Simulation summary

compound	symmetry	measured	method	remark	result
B2 YRh	Pm-3m	a = 3.41 Å (CsCl type, 298 K)	revTPSS	-	cell parameter a 3.398 angstrom
MnWO4	P2/c	a = 4.824, b = 5.75, c = 4.99 Å (on the paper's own axes)	LAK	-	cell parameter a 4.825 angstrom; unit-cell edge length b 5.817 angstrom; c-axis length 5.016 angstrom; β 90.88 deg
NiCr2O4	Fd-3m	a = 8.32 Å (H1_1 (spinel type), diffraction)	PBE0	-	cell parameter a 8.311 angstrom
orthorhombic potassium cyanide	Pmmn, #59	a = 4.187 Å (45 K, time-of-flight neutron powder diffraction, on the paper's own axes)	PBEsol	-	cell parameter a 4.156 angstrom; unit-cell edge length b 6.073 angstrom; c-axis length 5.271 angstrom
Tl₆SI₄	P4/mnc, #128	a = 9.176, c = 9.588 Å (293 K, diffraction)	r2SCAN	-	cell parameter a 9.336 angstrom; c-axis length 9.794 angstrom
barium copper sulfide fluoride	P4/nmm, #129	a = 4.123, c = 9.033 Å	PBE0	-	cell parameter a 4.113 angstrom; c-axis length 9.052 angstrom
half-Heusler SnPtMn	F4̄3m, #216	a = 6.264 Å (diffraction)	r2SCAN+D4	-	cell parameter a 6.188 angstrom
aluminum oxide chloride	Pmmn, #59	a = 3.61, b = 3.62, c = 7.67 Å (diffraction, on the paper's own axes)	BEEF-vdW	-	cell parameter a 3.184 angstrom; unit-cell edge length b 3.655 angstrom; c-axis length 8.185 angstrom
Ag8GeS6	Pna21	a = 15.147, b = 7.47, c = 10.585 Å (298 K, powder XRD, on the paper's own axes)	r2SCAN	-	cell parameter a 15.201 angstrom; unit-cell edge length b 7.482 angstrom; c-axis length 10.625 angstrom
Heusler AlHfPd₂	-	a = 6.373 Å (polycrystal, powder X-ray diffraction)	BLYP	-	cell parameter a 6.520 angstrom
LuLa₃Se₆	Pnnm, #58	a = 14.62, b = 17.574, c = 4.154 Å (single crystal, 193 K, single-crystal X-ray diffraction, on the paper's own axes)	PBE+D3	-	cell parameter a 14.579 angstrom; unit-cell edge length b 17.526 angstrom; c-axis length 4.142 angstrom
dolerophanite (copper(II) oxysulfate)	-	a = 9.355, b = 6.312, c = 7.628 Å (monoclinic dolerophanite, C2/m setting, x-ray diffraction, on the paper's own axes)	B3LYP	-	cell parameter a 9.520 angstrom; unit-cell edge length b 6.436 angstrom; c-axis length 7.895 angstrom; β 123.84 deg
dibismuth trimolybdenum dodecaoxide	P2₁/c, #14	-	HSE06+D3	D3 may have made this false	cell parameter a 7.646 angstrom; unit-cell edge length b 11.427 angstrom; c-axis length 11.835 angstrom; β 114.80 deg
ScAu2	I4/mmm	a = 3.508, c = 8.725 Å (MoSi2 type)	SCAN	-	cell parameter a 3.516 angstrom; c-axis length 8.680 angstrom
B11 AgZr	-	a = 3.47 Å (TiCu type (B11))	optB86b-vdW	-	cell parameter a 3.468 angstrom; c-axis length 6.568 angstrom
Nb₂K₄S₁₁	Pca2₁, #29	a = 13.107, b = 7.471, c = 17.966 Å (293 K, diffraction, on the paper's own axes)	PBE	-	cell parameter a 13.530 angstrom; unit-cell edge length b 7.570 angstrom; c-axis length 18.417 angstrom
orthorhombic perovskite OsNaO₃	-	a = 5.384, b = 7.58, c = 5.328 Å (synchrotron powder XRD, on the paper's own axes)	BEEF-vdW	-	cell parameter a 5.442 angstrom; unit-cell edge length b 7.655 angstrom; c-axis length 5.383 angstrom
InF3	R-3c	a = 5.419, c = 14.43 Å (VF3 type)	HSE06	-	cell parameter a 5.623 angstrom; c-axis length 14.378 angstrom
thallium bismuth ditelluride	R3̄m, #166	a = 4.526, c = 23.12 Å (X-ray diffraction)	PBEsol	-	cell parameter a 4.500 angstrom; c-axis length 23.100 angstrom
MnPb₂O₄	P4̄2₁c, #114	a = 12.773, c = 5.142 Å (diffraction)	LAK	-	cell parameter a 13.110 angstrom; c-axis length 5.204 angstrom
Na2Zn3(SeO3)4	C2/c	-	vdW-DF3-opt2	-	cell parameter a 12.082 angstrom; unit-cell edge length b 6.671 angstrom; c-axis length 14.720 angstrom; β 90.63 deg
magnesium tetraboride	Pnma, #62	a = 5.464, b = 4.428, c = 7.472 Å (diffraction, on the paper's own axes)	HSE06	-	cell parameter a 5.427 angstrom; unit-cell edge length b 4.371 angstrom; c-axis length 7.431 angstrom
EuKSiS₄	P2₁, #4	-	PBE0	-	cell parameter a 6.528 angstrom; unit-cell edge length b 6.682 angstrom; c-axis length 8.672 angstrom; β 106.88 deg
fluorite-type strontium dichloride	Fm3̄m, #225	a = 6.98 Å (C1 (fluorite or antifluorite type))	r2SCAN	-	cell parameter a 6.995 angstrom
Na2ZnGe2Se6	I4/mcm	a = 7.757, c = 18.734 Å (293 K, diffraction)	r2SCAN+D4	-	cell parameter a 7.770 angstrom; c-axis length 18.750 angstrom
pseudo-hollandite Cr₅TlSe₈	-	a = 18.699, b = 3.594, c = 8.942 Å (diffraction, on the paper's own axes)	HSE06	-	cell parameter a 18.980 angstrom; unit-cell edge length b 3.667 angstrom; c-axis length 9.124 angstrom; β 105.57 deg
akimotoite (magnesium metasilicate)	R3̄, #148	a = 4.722, c = 13.56 Å (ilmenite, hexagonal setting, powder X-ray diffraction)	r2SCAN+D4	-	cell parameter a 4.721 angstrom; c-axis length 13.516 angstrom
tellurium(IV) chloride	C2/c, #15	-	LAK	-	cell parameter a 16.902 angstrom; unit-cell edge length b 10.526 angstrom; c-axis length 15.119 angstrom; β 116.75 deg
β-sodium ferrite	-	a = 5.672, b = 7.136, c = 5.377 Å (diffraction, on the paper's own axes)	vdW-DF2	-	cell parameter a 5.797 angstrom; unit-cell edge length b 7.098 angstrom; c-axis length 5.504 angstrom
trirutile cobalt(II) tantalate	-	a = 4.73, c = 9.16 Å (trirutile)	B3LYP	-	cell parameter a 4.786 angstrom; c-axis length 9.223 angstrom
Zn₂MoO₇Te	P2₁, #4	-	HSE06	-	cell parameter a 5.167 angstrom; unit-cell edge length b 8.627 angstrom; c-axis length 7.324 angstrom; β 100.72 deg
Ru2TiGe	Fm-3m	a = 6.034 Å (polycrystal, 300 K, powder X-ray diffraction)	PBE0	-	cell parameter a 6.014 angstrom